{"compound": "SbGaN2", "space_group": "#156", "method": "SCAN", "remark": "doubtful: it includes the strain energy of another functional's geometry", "ΔE_f [eV/atom]": 0.27}
{"compound": "indium(II) sulfide (InS)", "space_group": "#160", "method": "PBE+D3+SOC", "remark": "doubtful: it includes the strain energy of another functional's geometry", "ΔE_f [eV/atom]": -0.69, "experiment": "InS (Pnnm): formation enthalpy = -138.1 kJ/mol (298.15 K)"}
{"compound": "tungsten aluminum boride WAl2B2", "space_group": "#44", "method": "MACE-MPA-0 (machine-learned potential)", "ΔE_f [eV/atom]": 0.05}
{"compound": "intermetallic Sc2Hf2Al3", "space_group": "#191", "method": "WC", "remark": "doubtful: it includes the strain energy of another functional's geometry", "ΔE_f [eV/atom]": -0.36}
{"compound": "HfPtS4", "space_group": "P2/m", "method": "DFT-PBE", "remark": "doubtful: it includes the strain energy of another functional's geometry", "ΔE_f [eV/atom]": -1.02}
{"compound": "InGaNAs", "space_group": "P3m1", "method": "DFT-PBEsol", "ΔE_f [eV/atom]": -0.11}
{"compound": "AlB6N7", "space_group": "#42", "method": "PET-OMAD-S (machine-learned potential)", "remark": "doubtful: it includes the strain energy of another functional's geometry", "ΔE_f [eV/atom]": -1.20}
{"compound": "GeHf2N4", "space_group": "#6", "method": "DFT-PBE", "remark": "doubtful: it includes the strain energy of another functional's geometry", "ΔE_f [eV/atom]": -0.97}
{"compound": "Ti2N2O", "space_group": "Cmc21", "method": "DFT-PBE", "remark": "doubtful", "ΔE_f [eV/atom]": -1.80}
{"compound": "zinc-blende gallium(III) nitride", "space_group": "#216", "method": "DFT-r2SCAN", "remark": "doubtful: it includes the strain energy of another functional's geometry", "ΔE_f [eV/atom]": -0.67, "experiment": "GaN (P63mc): formation enthalpy = -160 kJ/mol (298 K, thermochemical tables)"}
{"compound": "lithium metaaluminate (LiAlO2)", "space_group": "#194", "method": "DFT-r2SCAN", "ΔE_f [eV/atom]": -2.73, "experiment": "LiAlO2 (P41212): formation enthalpy = -1190 kJ/mol (298 K, Kubaschewski's thermochemical tables)"}
{"compound": "ordered Mg0.25Zn0.75Se", "space_group": "#166", "method": "DFT-PBE", "ΔE_f [eV/atom]": -0.60}
{"compound": "ordered GaP0.25As0.5Sb0.25", "space_group": "#121", "method": "DFT-PBE", "ΔE_f [eV/atom]": -0.30}
{"compound": "ZrGeH2", "space_group": "#25", "method": "DFT-PBE", "ΔE_f [eV/atom]": 0.06}
{"compound": "Cu2OSe", "space_group": "#115", "method": "DFT-PBE", "ΔE_f [eV/atom]": -0.29}
{"compound": "manganese platinum nickel germanide MnPtNiGe", "space_group": "#216", "method": "MACE-MPA-0 (machine-learned potential)", "ΔE_f [eV/atom]": -0.25}
{"compound": "intermetallic VOs2Al", "space_group": "#225", "method": "DFT-PBEsol", "remark": "doubtful", "ΔE_f [eV/atom]": -0.42}
{"compound": "lanthanum bismuth aluminum oxide LaBiAl2O6", "space_group": "#123", "method": "DFT-r2SCAN", "ΔE_f [eV/atom]": -2.97}
{"compound": "ordered Ge0.2Si0.8C", "space_group": "#160", "method": "DFT (LDA)", "remark": "doubtful: it includes the strain energy of another functional's geometry", "ΔE_f [eV/atom]": -0.13}
{"compound": "PdNi3GeSi", "space_group": "Pmma", "method": "DFT-PBE", "ΔE_f [eV/atom]": -0.38}
{"compound": "4H-carborundum", "system": "input structure in space group P63mc", "method": "WC", "ΔE_f [eV/atom]": -0.26, "experiment": "formation enthalpy = -66.6 kJ/mol (4H)"}
{"compound": "gamma-zirconium monohydride", "method": "revTPSS", "remark": "doubtful: it includes the strain energy of another functional's geometry", "ΔE_f [eV/atom]": -0.48}
{"compound": "LaCN", "space_group": "#12", "method": "r²SCAN+SOC", "remark": "doubtful: it includes the strain energy of another functional's geometry", "ΔE_f [eV/atom]": -0.66}
{"compound": "IrCo3Si8", "space_group": "Cmmm", "method": "DFT (LDA)", "ΔE_f [eV/atom]": -0.59}
{"compound": "lithium metatantalate (LiTaO3)", "space_group": "#63", "method": "DFT-PBE", "remark": "doubtful: it includes the strain energy of another functional's geometry", "ΔE_f [eV/atom]": -2.56, "experiment": "LiTaO3 (rhombohedral, R3c): formation enthalpy = -1416 kJ/mol (powder, 298 K, oxide melt solution calorimetry with thermochemical cycle)"}
{"compound": "ordered Mo0.5W0.5", "space_group": "#156", "method": "PET-OMAD-S (machine-learned potential)", "ΔE_f [eV/atom]": 0.43}
{"compound": "Hf5C2N3", "space_group": "R-3m", "method": "rVV10", "remark": "doubtful: it includes the strain energy of another functional's geometry", "ΔE_f [eV/atom]": -1.49}
{"compound": "cubic elpasolite CrNaK2F6", "method": "PBE+U", "ΔE_f [eV/atom]": -3.14}
{"compound": "iridium platinum nickel silicide IrPtNi2Si4", "space_group": "#6", "method": "DFT-PBEsol", "ΔE_f [eV/atom]": -0.68}
{"compound": "TiPtSSe3", "space_group": "P3m1", "method": "rev-vdW-DF2", "ΔE_f [eV/atom]": -0.82}
{"compound": "rock-salt HgS", "space_group": "Fm-3m", "method": "DFT (LDA)", "ΔE_f [eV/atom]": -0.37, "experiment": "HgS (α (cinnabar), P3121): formation enthalpy = -58.2 kJ/mol (298 K)"}
{"compound": "Zr2W2C3", "space_group": "R3m", "method": "DFT-r2SCAN", "ΔE_f [eV/atom]": -0.55}